DFT results

Q: What does DFT (PBEsol) give for wurtzite MgTe (P63mc) (-2.4% biaxial strain in the (0001) plane)?
A: The lattice constant a is 4.453 Å, the c-axis lattice parameter is 7.577 Å, the mass per unit volume is 3.878 g/cc, the nearest-neighbor distance averaged over all atoms is 2.760 Å, the shortest bond length from Mg to its first coordination sphere is 2.760 Å and the largest Mg–ligand distance in the first coordination shell is 2.784 Å.
Measurements on unstrained MgTe (P63mc) find a = 4.54, c = 7.395 Å. Measurements on unstrained MgTe (wurtzite, P63mc) find a density of 3.86 g/cm³ (calculated (X-ray) density).

Q: What does DFT (PBE) give for Zr3AlN (Cmcm) (-1% biaxial strain in the (001) plane)?
A: The mean density of states in a window of roughly ±0.2 eV centred on E_F is 0.603 states/eV per atom, the strain-induced change in total energy is 3.199 meV atom⁻¹ and the mean in-plane stress σ_∥ (positive = tensile) is -2.812 GPa.

Task: estimate the SevenNet-0+D3(BJ) (machine-learned potential) result for 1T-SnSe2 (P-3m1) (+3% uniaxial strain along [1-100]) (remark: without LO-TO splitting).
Answer: maximum zone-center phonon frequency (no LO-TO splitting) 193 cm⁻¹

Task: estimate the DFT (PBE) result for Li₂ScTaCo₄ (R3̄m).
Answer: mass per unit volume 7.716 g/cc, nearest-neighbor distance averaged over all atoms 2.498 Å, lattice constant a 4.169 Å, c-axis lattice parameter 20.40 Å and avg. 1NN shell distance (Co site) 2.650 Å

Task: estimate the DFT (PBEsol) result for C (Fd3̄m).
Answer: volume 5.7 A^3/atom
When it is measured, the volume is 5.67 Å³/atom (293 K, diffraction).

Task: estimate the r2SCAN meta-GGA result for PbCdSeTe (P3m1) (remark: doubtful: it includes the strain energy of another functional's geometry).
Answer: heat of formation -0.47 eV per atom

Task: estimate the SevenNet-l3i5+D3(BJ) (machine-learned potential) result for NaLiTaNbO₆ (R3).
Answer: elastic constant C44 25.85 GPa, ν_H 0.302, speed of sound (longitudinal, polycrystalline) 5.048 km s⁻¹, v_t (polycrystal) 2.688 km s⁻¹ and Debye temperature from elastic constants 390.2 K

Q: What does RPBE give for VWSe5 (Pmn21) (at 2.5 GPa) (remark: doubtful: so small a gap may close between the k-points)?
A: The calculated energy band gap is 0.07 eV.

Q: What does DFT (PBEsol) give for rock-salt SrSe (Fm-3m)?
A: The ν_H is 0.238, the speed of sound (longitudinal, polycrystalline) is 4.286 km s⁻¹, the v_t (polycrystal) is 2.512 km s⁻¹ and the Debye temperature from elastic constants is 267.9 K.

Q: What does PBEsol+SOC give for a sheet of TiSnS3Se (remark: doubtful)?
A: The workfunction is 5.87 eV.

Task: estimate the PBE+D3 result for Cd₂HgZnS₄ (P3m1).
Answer: calculated minimum direct band gap 0.728 eV

Q: What does SevenNet-l3i5 (machine-learned potential) give for CSi₂O₆ (C2)?
A: The volume is 10.8 A^3/atom.

Q: What does MACE-MPA-0 (machine-learned potential) give for CuAl₃ (P4/mmm)?
A: The volume is 15.1 A^3/atom.

Q: What does DFT (PBEsol) give for NbSi₃C₂Ge₂ (P3m1) (remark: doubtful: the result may have an error that comes from the set-up or the analysis)?
A: The largest Si–ligand distance in the first coordination shell is 2.636 Å.

Task: estimate the DFT (PBEsol) result for Sn₃SiGe₂ (Imm2).
Answer: lattice constant a 4.266 Å, unit-cell parameter b 4.292 Å, c-axis lattice parameter 18.30 Å, mass per unit volume 5.247 g/cc, nearest-neighbor distance averaged over all atoms 2.586 Å and shortest bond length from Si to its first coordination sphere 2.494 Å

Q: What does DFT (PBE) give for CrBrCl (P4/nmm)?
A: The mass per unit volume is 4.035 g/cc, the nearest-neighbor distance averaged over all atoms is 2.803 Å, the lattice constant a is 4.602 Å, the c-axis lattice parameter is 6.503 Å and the average Cr-site bond length (8 nearest neighbors) is 2.818 Å.

Task: estimate the DFT (PBEsol) result for BaPbHf₂O₆ (P4/mmm) ((001) in-plane biaxial strain of -1.5%).
Answer: mean in-plane stress σ_∥ (positive = tensile) -6.455 GPa

Task: estimate the DFT (PBEsol) result for a nanosheet of GeSnS₄.
Answer: lowest zone-center optical phonon frequency (negative if imaginary) 85.84 cm⁻¹

Task: estimate the MACE-MPA-0 (machine-learned potential) result for Ta₃Nb₃In₂ (Pmm2) (remark: without LO-TO splitting).
Answer: maximum zone-center phonon frequency (no LO-TO splitting) 96 cm⁻¹

Task: estimate the HSE06@PBE result for Ta₂O₅ (Cmmm).
Answer: calculated energy band gap 3.95 eV
Experimentally, Ta2O5 (phase not stated) has a band gap of 4.2 eV (300 K).

Q: What does DFT-LDA give for Sn₃SiSe₈ (P3̄m1) (remark: doubtful: the gap is so narrow that the bands may be crossed or inverted)?
A: The calculated energy band gap is 0.13 eV.

Task: estimate the DFT (PBE) result for CoVO₄ (Cmmm) (+2% (100) biaxial strain, out-of-plane dimension fixed).
Answer: calculated energy band gap 0.00 eV

Task: estimate the DFT (PBE) result for high-temperature hexagonal CsCuCl₃.
Answer: magnetic moment per atom 0.20 μB per atom

Q: What does DFT (PBE) give for Ga₅P₃As₂ (R3m) (-2.25% (0001) biaxial strain, out-of-plane dimension fixed)?
A: The nearest-neighbor distance averaged over all atoms is 2.380 Å, the shortest bond length from Ga to its first coordination sphere is 2.363 Å and the largest Ga–ligand distance in the first coordination shell is 2.461 Å.